Computed values

hexagonal TaNiCu (11-20) (space group P-6m2), 6.2-Å-thick slab by WC → calculated bandgap 0.00 eV
PuCl3 (space group P63/m) by HSE06 (remark: doubtful) → calculated bandgap 0.00 eV
La3PS2 (space group C2/m) by N12 → calculated bandgap 0.00 eV
tetragonal TaNb<sub>2</sub>CrN<sub>2</sub> (1 0 0) (space group P4/nmm), 7.6-Å-thick slab by HSE06 (remark: doubtful) → calculated bandgap 0.00 eV
HgGe2S2 (space group R-3m) by HSEsol → calculated bandgap 0.56 eV
orthorhombic silicon mononitride (space group Pnnm) by r²SCAN0 → calculated bandgap 3.63 eV
FeC6Sn2N6 (space group P-3), sheet, 2 layers by HSE12s+SOC → calculated bandgap 5.05 eV
Sc<sub>3</sub>GeS<sub>2</sub>, (001) thin film, approximately 11 Å thick, {110} in cubic notation, with yttrium replacing the outermost scandium by HSE06 → calculated bandgap 0.00 eV
Y2SiS (space group I41/amd), (100) surface, 11.2 Å film by r²SCAN+SOC → calculated bandgap 0.00 eV
orthorhombic MgNiIn (0 1 0) (space group Pnma), 10.7-Å-thick slab by HSE03 → calculated bandgap 0.00 eV
monoclinic La<sub>5</sub>PbSiO<sub>12</sub> (space group C2) by HSE06 → calculated bandgap 0.00 eV
trigonal KNaTeBr<sub>6</sub> (11-20) (space group P312), 7.3-Å-thick slab by HSE06 → calculated bandgap 2.98 eV
monoclinic Au<sub>3</sub>InGaSb (space group P2<sub>1</sub>/m) by HSEsol → calculated bandgap 0.00 eV
tetragonal PbSn<sub>4</sub>S<sub>5</sub> (1 0 0) (space group I4), 13.7-Å-thick slab by PBEsol (remark: doubtful: the cells may differ in a second way, such as a distortion that only some of them made, so their differences needn't come from the stated change) → calculated bandgap 0.33 eV
rhombohedral IrCo<sub>2</sub>Al<sub>4</sub> (0001) (space group R-3m), 12.9-Å-thick slab by r2SCAN → calculated bandgap 0.00 eV
Ni<sub>2</sub>SnSb, (010) thin film, thickness ≈ 10 Å, indices referred to the ordered cell, Au substituted for the outermost Sn by r2SCAN → calculated bandgap 0.00 eV
cubic FeRhPdZn (space group F-43m) by HSE06 → calculated bandgap 0.00 eV
Pt5Al (space group P-62m), (10-10) surface, 12.4 Å film by HSE06 → calculated bandgap 0.00 eV
ScAu3 (space group Pmmn), (100) surface, 7.2 Å film by LDA → calculated bandgap 0.00 eV
orthorhombic Cu<sub>4</sub>Zn<sub>2</sub>SiGeSe<sub>8</sub> (space group Amm2) by HSE03 → calculated bandgap 0.81 eV
Pt<sub>2</sub>NiCu<sub>3</sub>, (001) thin film, thickness ≈ 11 Å, indices referred to the ordered cell, Fe substituted for the outermost Cu by HSE06 → calculated bandgap 0.00 eV
PtZnIn, (110) thin film, slab thickness of about 11 Å by r2SCAN → calculated bandgap 0.00 eV
ThNCl (space group P4/nmm) by r²SCAN+D3(BJ)-ATM → calculated bandgap 2.80 eV; vs measured: band gap = 3.79 eV (UV-vis diffuse reflectance)
Ba2CuO2ClBr (space group Fmm2) by mTASK → calculated bandgap 0.00 eV
hexagonal BeZn<sub>2</sub>STe<sub>2</sub> (10-10) (space group P6<sub>3</sub>mc), 10.4-Å-thick slab by HSE06 → calculated bandgap 2.24 eV
trigonal ZnIr<sub>2</sub>Sn<sub>2</sub> (0001) (space group P-3m1), 11.0-Å-thick slab by HSE06 → calculated bandgap 0.00 eV
orthorhombic YGa<sub>4</sub> (space group Imma) by rMS-RPBEl → calculated bandgap 0.00 eV
Sc2ZrAl5 (space group I4/mmm), (100) surface, 4.1 Å film by HSE06 → calculated bandgap 0.00 eV
orthorhombic HfZrTaWSi<sub>2</sub> (space group Pmn2<sub>1</sub>) by TM → calculated bandgap 0.00 eV
tetragonal SrMnGe (1 0 0) (space group P4/nmm), 6.0-Å-thick slab by PBEsol → calculated bandgap 0.00 eV
orthorhombic La<sub>2</sub>YAg<sub>6</sub>Al<sub>6</sub> (space group Fmmm) by PBEsol → calculated bandgap 0.00 eV
tetragonal Ti<sub>3</sub>MoGa<sub>2</sub> (1 1 0) (space group P4/mmm), 9.0-Å-thick slab by HSE06 → calculated bandgap 0.00 eV